Computed values

Compound  Symmetry  Functional  Average unscreened plasma frequency [eV]  measured
MnFeCo$_2$  P4/nmm  r2SCAN, from the Fermi surface  3.70  -
MoAlSi  Fdd2  r2SCAN, from the Fermi surface  2.17  -
TiVAl$_2$  I4/mmm  r2SCAN, from the Fermi surface  3.75  -
Nb$_2$OsAl$_3$  P6$_3$/mmc  r2SCAN, from the Fermi surface  3.44  -
LaIr$_5$  Imma  r2SCAN, from the Fermi surface  2.69  -
V$_5$B$_6$  Cmmm  r2SCAN, from the Fermi surface  4.11  -
Mo$_2$FeAl$_3$  R$\bar{3}$m  r2SCAN, from the Fermi surface  3.68  -
Ta$_2$ReFeAl$_2$  Cmcm  r2SCAN, from the Fermi surface  3.08  -
ThAl$_3$  P6$_3$/mmc  r2SCAN, from the Fermi surface  4.58  -
NiRu4Al5  P4/m  r2SCAN, from the Fermi surface  5.12  -
Ta$_3$VNi$_2$  Fmm2  r2SCAN, from the Fermi surface  2.90  -
CoAl5  I4/mcm  r2SCAN, from the Fermi surface  2.64  -
Ta3WNi2  Fmm2  r2SCAN, from the Fermi surface  3.38  -
Ta$_3$C$_2$  R$\bar{3}$c  r2SCAN, from the Fermi surface  3.92  -
Fe$_3$Al$_4$  C2/m  r2SCAN, from the Fermi surface  1.57  -
ScTi$_5$N$_3$  Pmn2$_1$  r2SCAN, from the Fermi surface  2.79  -
Ta$_3$WCo$_8$BeGa$_3$  Pm$\bar{3}$m  r2SCAN, from the Fermi surface  3.03  -
HfNiAl  P-62m  r2SCAN, from the Fermi surface  3.08  -
TaOsIr$_2$  P4/mmm  r2SCAN, from the Fermi surface  6.02  -
HfNi$_3$Cu$_2$  R3m  r2SCAN, from the Fermi surface  3.34  -
RhAl (rhodium aluminide)  Pnma  r2SCAN, from the Fermi surface  5.20  -
Heusler TiMnCo$_2$  Fm$\bar{3}$m  r2SCAN, from the Fermi surface  3.72  -
LuCo  Pm$\bar{3}$m  r2SCAN, from the Fermi surface  3.66  -
Ta$_2$W$_3$Ni$_4$  I4mm  r2SCAN, from the Fermi surface  3.12  -
TiNiAl  Imma  r2SCAN, from the Fermi surface  3.78  -
CsCl-type FeCo  -  r2SCAN, from the Fermi surface  7.20  -
Y2Cu2O2(OH)SeS  R-3m  r2SCAN+D4, from the Fermi surface  2.12  -
Tc$_3$FeAl$_8$  P4/mmm  r2SCAN, from the Fermi surface  2.65  -
L12 titanium trialuminide  Pm$\bar{3}$m  r2SCAN, from the Fermi surface  6.05  -
ZrRh$_3$Ge$_2$  P6$_3$/mmc  r2SCAN, from the Fermi surface  3.72  -
WCoSi  Pnma  r2SCAN, from the Fermi surface  2.08  -
NiSi (nickel monosilicide)  Pmmn  r2SCAN, from the Fermi surface  5.04  NiSi (Pnma): plasma energy = 3.8 eV (Drude fit to optical constants)